DFT results

In2SeS [No. 160] / rVV10 / mean atomic volume 28.9 Å3/atom
rock-salt calcium telluride(001) surface, slab thickness = 15.7 Å / GGA-PBEsol / calculated minimum direct energy gap 1.538 eV
WMo3Te8 [No. 25], v_Te (q = 0) defect (site 2 of 4), calculated in a cell of 24 atoms / LDA / calculated largest gap near EF 0.262 eV / calculated E_LUMO − E_HOMO 0.262 eV
HfMoSi2C4 [No. 156], Fe_Mo defect, substituted fraction x = 1/4 / GGA-PBEsol (remark: doubtful: the average over energy may be far from the value at the Fermi level itself, and can even change the other way) / DOS near EF (about ±0.4 eV) 0.287 states/eV per atom
Cd2MgZnSe4 [No. 6] / GGA-PBEsol / mean atomic volume 26.2 Å3/atom
ThIrGa [No. 157] / r2SCAN+D3(BJ) / DOS near EF (about ±0.4 eV) 0.579 states/eV per atom
In2GaAl2P5(010) surface [No. 8], slab thickness = 6.0 Å / GGA-PBEsol / mean nearest-neighbour distance 2.376 Å / slab thickness between the outermost nuclei 4.585 Å / shortest nearest-neighbor distance 2.310 Å
rutile titanium dioxide(110) surface [No. 136], slab thickness = 12.9 Å / RPBE / ionization potential 7.23 eV; vs experiment: ionisation energy 8.2 eV ((110) face)